Relaxed structures from a DFT study of vanadium (V, which isn't a vacancy) on Mg's site in MgO (Fm-3m)

They can include metastable forms and reference structures, such as a clean host or a free molecule. Learned potentials proposed many of the starting structures, and made any amorphous part.

A periodic cell (Mg38O39V, charge +2, net moment 1 μB), relaxed in DD-RSH-CAM:
78
Lattice="-6.306 4.204 6.306 -6.306 -6.306 4.204 6.306 4.204 6.306" pbc="T T T"
O 0.001 -0.003 1.879
O -2.092 -2.094 2.089
Mg -2.147 -0.001 2.117
Mg -4.173 -4.18 4.2
O -4.213 -2.109 4.202
Mg -2.105 -2.104 4.193
Mg -4.201 -0.002 4.202
O -2.08 -0.004 4.186
O -4.21 2.108 4.206
Mg -2.098 2.097 4.2
O 0.002 2.074 4.186
Mg 2.102 2.098 4.2
Mg 0.001 0.002 4.272
Mg -6.306 -4.168 6.322
O -4.211 -4.214 6.295
O -6.304 -2.122 6.289
Mg -4.2 -2.104 6.3
O -2.079 -2.102 6.315
Mg -6.305 -0.049 6.303
O -4.212 0.003 6.299
Mg -2.103 -0.002 6.308
O 0.002 -0.023 6.333
Mg -4.174 2.074 6.301
O -2.105 2.109 6.304
Mg 0.001 2.105 6.305
O 2.106 2.109 6.303
O -6.305 2.227 6.3
O -4.33 4.202 6.302
O -8.41 -2.107 8.414
Mg -6.305 -2.105 8.405
O -4.2 -2.107 8.414
Mg -2.147 -2.105 8.383
Mg -8.407 -0.003 8.403
O -6.306 0.002 8.385
Mg -4.204 -0.003 8.403
O -2.093 -0.012 8.412
Mg 0.001 0.043 8.39
Mg -6.304 2.055 8.417
O -4.211 2.11 8.395
Mg -2.1 2.101 8.404
O 0.002 2.096 8.422
Mg 2.103 2.101 8.405
Mg -4.157 4.203 8.424
O -2.104 4.205 8.393
Mg 0.001 4.203 8.402
O 2.106 4.205 8.393
Mg -8.361 -2.104 10.505
O -6.305 -2.104 10.506
Mg -4.249 -2.104 10.506
O -1.975 -2.104 10.506
O 0.002 -0.127 10.507
O -8.409 -0.011 10.503
Mg -6.304 -0.007 10.502
O -4.199 -0.011 10.504
Mg -2.129 0.024 10.506
O -6.306 2.121 10.474
Mg -4.201 2.1 10.499
O -2.093 2.095 10.508
Mg 0 2.148 10.504
O -4.225 4.2 10.492
Mg -2.104 4.202 10.507
O 0.001 4.221 10.519
O -2.093 6.312 10.512
Mg 0.002 6.266 10.485
Mg -6.304 2.097 12.535
Mg -8.406 0.001 12.607
O -6.306 0.024 12.621
Mg -4.206 0.001 12.607
O -2.094 -0.01 12.602
O -4.224 2.103 12.621
Mg -2.103 2.1 12.605
Mg -4.2 4.202 12.614
O -2.092 4.207 12.605
Mg -2.13 6.278 12.607
Mg -4.157 2.099 14.69
O -4.212 4.192 14.718
O -6.305 2.101 14.929
V -6.305 2.101 16.812

A periodic cell (Mg38O39V, charge +1, net moment 2 μB), relaxed in DD-RSH-CAM:
78
Lattice="-6.306 4.204 6.306 -6.306 -6.306 4.204 6.306 4.204 6.306" pbc="T T T"
O 0.003 -0.004 2.029
O -2.096 -2.102 2.094
Mg -2.119 -0.002 2.116
Mg -4.18 -4.184 4.198
O -4.206 -2.107 4.2
Mg -2.099 -2.104 4.199
Mg -4.202 -0.005 4.2
O -2.093 -0.003 4.194
Mg 0.001 -0.002 4.221
O -4.206 2.1 4.202
Mg -2.1 2.1 4.201
O 0.001 2.09 4.199
Mg 2.102 2.1 4.201
Mg -6.307 -4.188 6.324
O -4.207 -4.206 6.298
O -6.305 -2.112 6.298
Mg -4.203 -2.1 6.302
O -2.094 -2.102 6.307
Mg -6.304 -0.016 6.303
O -4.206 0.002 6.301
Mg -2.099 -0.001 6.302
O 0.001 -0.007 6.31
Mg -4.183 2.081 6.301
O -2.103 2.107 6.303
Mg 0.001 2.103 6.303
O 2.106 2.107 6.303
O -6.305 2.154 6.3
Mg -2.08 4.202 6.302
O -8.413 -2.105 8.412
Mg -6.304 -2.104 8.406
O -4.196 -2.105 8.411
Mg -2.12 -2.103 8.383
Mg -8.409 -0.004 8.405
O -6.306 -0.001 8.398
Mg -4.203 -0.004 8.404
O -2.098 -0.003 8.407
Mg 0 0.021 8.387
Mg -6.304 2.078 8.42
O -4.207 2.101 8.399
Mg -2.102 2.102 8.402
O 0.001 2.099 8.411
Mg 2.104 2.103 8.402
Mg -4.182 4.201 8.424
O -2.107 4.204 8.397
Mg 0.002 4.202 8.401
O 2.11 4.204 8.396
O -10.578 -2.103 10.507
O -6.307 -2.104 10.505
Mg -4.227 -2.104 10.506
O -2.035 -2.104 10.504
O 0.003 -0.058 10.507
O -8.408 -0.009 10.504
Mg -6.304 -0.004 10.506
O -4.199 -0.009 10.504
Mg -2.119 0.018 10.505
O -6.306 2.105 10.496
Mg -4.205 2.099 10.505
O -2.099 2.096 10.507
Mg 0 2.114 10.505
O -4.21 4.201 10.501
Mg -2.101 4.199 10.506
O 0.002 4.21 10.509
O -2.097 6.304 10.508
Mg 0.002 6.286 10.484
Mg -8.407 -0.001 12.606
O -6.305 0.008 12.61
Mg -4.204 -0.002 12.605
O -2.098 -0.003 12.604
Mg -6.305 2.1 12.585
O -4.21 2.101 12.614
Mg -2.101 2.103 12.608
Mg -4.204 4.203 12.608
O -2.098 4.206 12.607
Mg -2.122 6.283 12.609
V -0.001 8.404 12.606
Mg -4.184 2.099 14.692
O -4.208 4.2 14.713
O -6.305 2.103 14.775

A periodic cell (Mg38O39V, net moment 3 μB), relaxed in DD-RSH-CAM:
78
Lattice="-6.306 4.204 6.306 -6.306 -6.306 4.204 6.306 4.204 6.306" pbc="T T T"
O -2.1 -2.102 2.097
Mg -2.107 -0.001 2.102
O 0.001 -0.002 2.135
Mg -4.197 -4.201 4.199
O -4.2 -2.102 4.198
Mg -2.101 -2.102 4.2
Mg -4.203 -0.003 4.201
O -2.104 0 4.202
Mg 0.001 0 4.206
O -4.204 2.101 4.201
Mg -2.099 2.1 4.201
O 0.001 2.104 4.202
Mg 2.101 2.1 4.201
Mg -6.305 -4.201 6.306
O -4.204 -4.207 6.3
O -6.305 -2.102 6.303
Mg -4.203 -2.103 6.3
O -2.104 -2.105 6.3
Mg -6.305 -0.009 6.303
O -4.2 -0.004 6.303
Mg -2.101 -0.004 6.301
O 0.001 0 6.3
O -6.305 2.063 6.301
Mg -4.197 2.095 6.303
O -2.098 2.097 6.303
Mg 0.001 2.1 6.301
O 2.1 2.097 6.303
O -8.404 -2.105 8.4
Mg -6.305 -2.104 8.403
O -4.206 -2.105 8.4
Mg -2.106 -2.105 8.399
Mg -8.405 -0.004 8.403
O -6.305 -0.004 8.407
Mg -4.205 -0.004 8.403
O -2.1 -0.003 8.404
Mg 0.001 0.003 8.399
Mg -6.305 2.095 8.408
O -4.204 2.102 8.403
Mg -2.099 2.102 8.404
O 0.001 2.102 8.4
Mg 2.101 2.102 8.404
Mg -4.197 4.203 8.408
O -2.098 4.204 8.407
Mg 0.001 4.202 8.403
O 2.1 4.204 8.407
O -10.472 -2.104 10.505
Mg -8.4 -2.104 10.506
O -6.305 -2.104 10.506
Mg -4.21 -2.104 10.506
O -2.138 -2.104 10.506
O -8.404 0.002 10.504
Mg -6.305 -0.002 10.506
O -4.206 0.001 10.504
Mg -2.107 0.003 10.505
O 0.001 0.036 10.506
O -6.305 2.098 10.507
Mg -4.203 2.102 10.507
O -2.104 2.102 10.504
Mg 0.001 2.107 10.504
O -4.2 4.204 10.508
Mg -2.1 4.201 10.507
O 0.001 4.2 10.504
O -2.1 6.305 10.507
Mg 0.001 6.3 10.501
Mg -8.405 -0.002 12.606
O -6.305 -0.005 12.605
Mg -4.205 -0.002 12.606
O -2.1 -0.003 12.606
Mg -6.305 2.099 12.601
O -4.2 2.099 12.606
Mg -2.101 2.101 12.606
Mg -4.203 4.2 12.607
O -2.104 4.2 12.609
Mg -2.106 6.3 12.608
O -6.305 2.1 14.672
Mg -4.197 2.099 14.705
O -4.204 4.201 14.71
V -6.305 2.1 16.812

A periodic cell (Mg38O39V, charge -1), relaxed in DD-RSH-CAM:
78
Lattice="-6.306 4.204 6.306 -6.306 -6.306 4.204 6.306 4.204 6.306" pbc="T T T"
O -2.104 -2.103 2.094
Mg -2.079 0.005 2.073
O 0.004 0 2.217
Mg -4.218 -4.226 4.199
O -4.193 -2.096 4.197
Mg -2.103 -2.1 4.193
Mg -4.199 0 4.201
O -2.109 0.001 4.209
Mg 0.002 0.001 4.214
O -4.203 2.099 4.198
Mg -2.1 2.099 4.202
O -0.001 2.11 4.208
Mg 2.098 2.1 4.203
Mg -6.31 -4.227 6.278
O -4.204 -4.209 6.301
O -6.306 -2.096 6.306
Mg -4.201 -2.109 6.298
O -2.111 -2.108 6.289
Mg -6.306 -0.016 6.306
O -4.194 -0.012 6.303
Mg -2.105 -0.004 6.305
O 0 0.004 6.292
O -6.307 1.979 6.303
Mg -4.225 2.125 6.296
O -2.089 2.09 6.303
Mg 0.003 2.093 6.305
O 2.093 2.089 6.306
O -4.076 4.203 6.305
Mg 2.084 4.202 6.302
O -8.395 -2.107 8.393
Mg -6.305 -2.109 8.396
O -4.215 -2.106 8.391
Mg -2.084 -2.105 8.421
Mg -8.407 -0.005 8.402
O -6.306 -0.011 8.416
Mg -4.205 -0.002 8.403
O -2.103 -0.004 8.407
Mg 0.002 -0.023 8.422
Mg -6.306 2.121 8.385
O -4.202 2.103 8.401
Mg -2.1 2.1 8.404
O 0.002 2.109 8.391
Mg 2.102 2.104 8.405
Mg -4.219 4.204 8.386
O -2.088 4.204 8.416
Mg 0.002 4.207 8.412
O 2.092 4.206 8.414
Mg -8.389 -2.104 10.505
O -6.306 -2.104 10.506
O -2.229 -2.105 10.502
O -8.395 0.009 10.502
Mg -6.305 0.005 10.502
O -4.214 0.008 10.503
Mg -2.077 -0.027 10.511
O 0.004 0.119 10.504
O -6.305 2.095 10.515
Mg -4.2 2.102 10.502
O -2.111 2.111 10.504
Mg 0.001 2.115 10.501
O -4.192 4.206 10.518
Mg -2.102 4.208 10.509
O 0.003 4.194 10.501
O -2.101 6.308 10.506
Mg 0.006 6.326 10.529
Mg -8.403 -0.002 12.604
O -6.304 -0.012 12.599
Mg -4.204 -0.001 12.605
O -2.101 -0.002 12.609
Mg -6.305 2.097 12.594
O -4.194 2.097 12.599
Mg -2.104 2.097 12.606
Mg -4.202 4.199 12.614
O -2.112 4.194 12.611
Mg -2.085 6.324 12.609
O -6.307 2.099 14.59
Mg -4.224 2.093 14.734
O -4.201 4.201 14.712
V -6.305 2.1 16.811

A periodic cell (Mg38O39V, charge -1, net moment 4 μB), relaxed in DD-RSH-CAM:
78
Lattice="-6.306 4.204 6.306 -6.306 -6.306 4.204 6.306 4.204 6.306" pbc="T T T"
O -2.108 -2.1 2.09
Mg -2.112 -0.002 2.06
O 0.002 -0.002 2.186
Mg -4.188 -4.241 4.199
O -4.195 -2.099 4.2
Mg -2.103 -2.097 4.194
Mg -4.2 0.004 4.206
O -2.108 -0.002 4.202
Mg 0.001 -0.004 4.2
O -4.196 2.107 4.205
Mg -2.093 2.095 4.197
O 0.001 2.1 4.196
Mg 2.094 2.095 4.197
Mg -6.306 -4.227 6.28
O -4.196 -4.213 6.296
O -6.304 -2.102 6.293
Mg -4.2 -2.11 6.295
O -2.108 -2.103 6.299
Mg -6.306 -0.005 6.3
O -4.195 -0.006 6.301
Mg -2.103 -0.009 6.307
O 0 -0.009 6.297
O -6.304 2.016 6.302
Mg -4.187 2.136 6.303
O -2.063 2.07 6.305
Mg 0.002 2.074 6.304
O 2.067 2.071 6.305
Mg -2.02 4.202 6.301
O 3.939 4.202 6.302
O -8.371 -2.105 8.374
Mg -6.305 -2.109 8.377
O -4.238 -2.105 8.375
Mg -2.113 -2.104 8.441
Mg -8.4 0.001 8.399
O -6.305 -0.001 8.404
Mg -4.21 0.001 8.399
O -2.108 -0.006 8.411
Mg 0.001 -0.023 8.422
Mg -6.305 2.121 8.386
O -4.197 2.105 8.397
Mg -2.095 2.097 8.409
O 0.001 2.099 8.403
Mg 2.096 2.098 8.409
Mg -4.19 4.203 8.366
O -2.065 4.203 8.432
Mg 0.002 4.207 8.431
O 2.068 4.203 8.432
O -10.244 -2.103 10.506
O -6.306 -2.104 10.506
Mg -4.286 -2.103 10.506
O -8.369 0.027 10.503
Mg -6.304 0.025 10.503
O -4.239 0.028 10.502
Mg -2.115 -0.037 10.505
O 0.002 0.082 10.505
O -6.306 2.108 10.51
Mg -4.203 2.107 10.5
O -2.111 2.105 10.506
Mg 0 2.103 10.507
O -4.195 4.201 10.508
Mg -2.103 4.208 10.512
O 0.002 4.201 10.514
O -2.109 6.311 10.512
Mg 0.001 6.325 10.527
Mg -8.399 0.003 12.61
O -6.306 -0.002 12.611
Mg -4.212 0.003 12.61
O -2.109 -0.009 12.602
Mg -6.304 2.102 12.607
O -4.194 2.101 12.605
Mg -2.103 2.094 12.601
Mg -4.203 4.196 12.613
O -2.111 4.197 12.608
Mg -2.115 6.339 12.608
O -6.305 2.1 14.621
Mg -4.191 2.1 14.748
O -4.196 4.198 14.717
V -6.305 2.1 16.812

A periodic cell (Mg38O39V, charge -1, net moment 4 μB), relaxed in DD-RSH-CAM:
78
Lattice="-6.306 4.204 6.306 -6.306 -6.306 4.204 6.306 4.204 6.306" pbc="T T T"
O -2.1 -2.102 2.095
Mg -2.109 -0.002 2.104
O 0 -0.003 2.138
Mg -4.196 -4.2 4.2
O -4.201 -2.1 4.199
Mg -2.101 -2.102 4.198
Mg -4.203 0 4.201
O -2.103 -0.001 4.204
Mg 0.002 -0.001 4.21
O -4.205 2.103 4.201
Mg -2.101 2.099 4.201
O 0 2.102 4.204
Mg 2.101 2.1 4.202
Mg -6.304 -4.202 6.308
O -4.203 -4.209 6.301
O -6.306 -2.104 6.302
Mg -4.204 -2.105 6.3
O -2.104 -2.105 6.297
Mg -6.305 -0.013 6.302
O -4.202 -0.006 6.302
Mg -2.102 -0.003 6.302
O 0.001 -0.001 6.3
O -6.305 2.061 6.301
Mg -4.196 2.094 6.302
O -2.096 2.098 6.303
Mg 0.001 2.099 6.304
O 2.098 2.097 6.304
Mg 2.092 4.202 6.301
O -8.402 -2.106 8.401
Mg -6.305 -2.106 8.403
O -4.208 -2.105 8.401
Mg -2.108 -2.104 8.397
Mg -8.405 -0.004 8.403
O -6.305 -0.006 8.404
Mg -4.204 -0.003 8.403
O -2.099 -0.004 8.406
Mg 0.002 0.004 8.398
Mg -6.305 2.094 8.409
O -4.204 2.102 8.402
Mg -2.099 2.102 8.405
O 0.001 2.104 8.403
Mg 2.101 2.102 8.405
Mg -4.196 4.202 8.41
O -2.096 4.204 8.407
Mg 0 4.204 8.404
O 2.097 4.204 8.406
O -10.468 -2.104 10.505
Mg -8.395 -2.103 10.506
O -6.305 -2.104 10.506
O -2.142 -2.104 10.506
O -8.403 0.001 10.503
Mg -6.305 -0.001 10.503
O -4.208 0 10.504
Mg -2.108 0.004 10.505
O 0.001 0.037 10.506
O -6.304 2.099 10.507
Mg -4.202 2.101 10.505
O -2.102 2.104 10.505
Mg 0.002 2.111 10.505
O -4.2 4.203 10.51
Mg -2.1 4.204 10.508
O 0.002 4.202 10.505
O -2.101 6.307 10.507
Mg 0 6.3 10.499
Mg -8.405 -0.001 12.605
O -6.304 -0.003 12.603
Mg -4.203 -0.001 12.606
O -2.099 -0.005 12.606
Mg -6.305 2.099 12.597
O -4.201 2.099 12.603
Mg -2.101 2.099 12.606
Mg -4.203 4.201 12.609
O -2.103 4.198 12.609
Mg -2.108 6.298 12.607
O -6.305 2.101 14.669
Mg -4.195 2.1 14.703
O -4.204 4.201 14.712
V -6.305 2.1 16.811
